Formula; Space group; System; Functional; Remark; Result; measured
LaLuO2S; P3m1, no. 156; ε_biax = +1.5% in the (0001) plane; DFT (PBE); -; calculated band gap Eg 2.6 eV; -
Co3NiSi4; R3; -3% biaxial strain in the (0001) plane; DFT (PBEsol); -; "lattice constant a 6.029 angstrom; lattice parameter c 7.847 angstrom; ρ_calc 7.015 g/cm³; ⟨dNN⟩ 2.269 angstrom; shortest Si–neighbor distance in the first coordination shell 2.255 angstrom; maximum first-shell bond length around silicon 2.779 angstrom"; -
zinc-blende InAs; F-43m; -; PBE+D3; -; mean atomic volume 29 Å³/atom; volume = 27.79 Å³/atom (diffraction)
Li2TaNbS6; R3, no. 146; -; MACE-MPA-0 (machine-learned potential); without LO-TO splitting; highest phonon wavenumber at q = 0 (without LO–TO splitting) 378 cm^-1; -
SnSi2GeO8; C2; +1.2% uniaxial strain along [010]; hybrid DFT (HSE06); -; calculated direct band gap 5.304 eV; -
hexagonal gallium(III) nitride; -; -; HSE03; -; calculated direct band gap 2.743 eV; band gap = 3.45 eV (hexagonal)
CdHgS2; P4/mmm, no. 123; constrained to the MgHgS2 lattice; DFT (PBE); -; "DOS near EF (about ±0.2 eV) 0.253 states/eV per atom; average electron speed at the Fermi level 5.209 10⁵ m/s; Hill-averaged shear modulus GH 29.34 GPa; Hill-averaged Young's modulus 79.43 GPa; c11 131.3 GPa; c12 73.78 GPa"; -
Pd3Co5Si8; Cm, no. 8; -; DFT (r2SCAN); -; DOS near EF (about ±0.4 eV) 0.276 states/eV per atom; -
matlockite-type BaFI; P4/nmm; -2.25% uniaxial strain along [110]; DFT (PBE); without LO-TO splitting; highest phonon wavenumber at q = 0 (without LO–TO splitting) 249 cm^-1; -
KScTi2O6; I-42m; -; DFT (PBEsol); -; electron effective mass m* 1.23 mₑ; -
SiGe; R-3m, no. 166; ε_biax = +1.5% in the (0001) plane; DFT (PBEsol); -; "lattice constant a 3.988 angstrom; lattice parameter c 19.14 angstrom; ρ_calc 3.807 g/cm³; ⟨dNN⟩ 2.410 angstrom; shortest Ge–neighbor distance in the first coordination shell 2.410 angstrom; maximum first-shell bond length around germanium 2.450 angstrom"; -
GeSiO4; Cmmm; -1.5% biaxial strain in the (001) plane; DFT (PBE); -; "maximum first-shell bond length around oxygen 1.917 angstrom; strain perpendicular to the (001) plane 0.908 %"; -
PtNiGeSi; P4mm, no. 99; -; PET-OMat-S (machine-learned potential); -; formation energy from the elements -0.3 eV/atom; -
CaZrO2Se; P4/mmm; -; DFT (PBE); doubtful; directionally averaged hole effective mass (harmonic mean) 1.675 mₑ; -
RbZn2BO3Cl2; R32, no. 155; -; SevenNet-0 (machine-learned potential); -; mean atomic volume 23 Å³/atom; -
NbNO; I41md; +1% uniaxial strain along [110]; HSE06@PBE; -; calculated direct band gap 2.862 eV; NbNO (P21/c): band gap = 2.1 eV (film)
WZ aluminum arsenide; -; -; PBE+D3(BJ); -; mean atomic volume 23 Å³/atom; AlAs (F-43m): volume = 22.67 Å³/atom (diffraction)
CoAg2Al5; P-3m1, no. 164; -; EAM (force field); doubtful: it relaxed to a cell whose proportions differ from the given one's by over 8%; compression modulus 99 GPa; -
Pb2Sn2S3Se; Pm, no. 6; -; rev-vdW-DF2; doubtful: it includes the strain energy of another functional's geometry; formation energy from the elements -0.6 eV/atom; -
lanthanum copper oxysulfide (LaCuOS); P4/nmm, no. 129; -3% strain applied along the [110] axis; DFT (PBEsol); -; mean atomic volume 16 Å³/atom; unstrained LaCuOS (P4/nmm): volume = 17.00 Å³/atom (diffraction)
Pd4Se3S5; R3; -1.6% biaxial strain in the (0001) plane; DFT (r2SCAN); -; calculated band gap Eg 0.0 eV; -
Al3Ta3N8; Pm, no. 6; -; PET-OMat-S+D3(BJ) (machine-learned potential); without LO-TO splitting; highest phonon wavenumber at q = 0 (without LO–TO splitting) 936 cm^-1; -
MgSc2V2Cd; Cmmm; +1.6% biaxial strain in the (001) plane; DFT (PBEsol); -; "DOS near EF (about ±0.2 eV) 0.621 states/eV per atom; strain energy Es 1.875 meV per atom; average in-plane normal stress (+ tensile, − compressive) 1.073 GPa"; -
KSn2SbF2; P-6m2; at 2 GPa; DFT (PBEsol); -; DOS near EF (about ±0.2 eV) 0.123 states/eV per atom; -
HfZrGe2O8; I-4m2; -; DFT (PBE); -; electron effective mass m* 0.51 mₑ; -
Li2Ag4O3; P-3m1; at 2 GPa; DFT (PBEsol); -; "lattice constant a 3.047 angstrom; lattice parameter c 13.62 angstrom; ρ_calc 7.482 g/cm³; ⟨dNN⟩ 2.149 angstrom; shortest Li–neighbor distance in the first coordination shell 1.895 angstrom; maximum first-shell bond length around lithium 1.895 angstrom"; -
PbNdZnTaO6; F-43m, no. 216; at 20 GPa; LAK; -; magnetic moment per atom 0.3 Bohr magnetons per atom; -
Pb2HfTiO6; Pmm2, no. 25; ε_biax = -1% in the (001) plane; DFT (PBE); -; mean atomic volume 14 Å³/atom; -
HfGeO4; P-4m2; -; DFT (PBE); -; electron effective mass m* 0.24 mₑ; -
NbTiV2O8; Pm, no. 6; -; DFT (PBE); -; mean atomic volume 11 Å³/atom; -
B2NP; R3m, no. 160; Pm configuration, 50% heteroatomic pairs; PET-MAD-S 1.6 (machine-learned potential); -; mean atomic volume 9 Å³/atom; -
TiNbGe2Si2; F222, no. 22; constrained to the TiVGe2Si2 lattice; DFT (PBEsol); -; DOS near EF (about ±0.2 eV) 0.247 states/eV per atom; -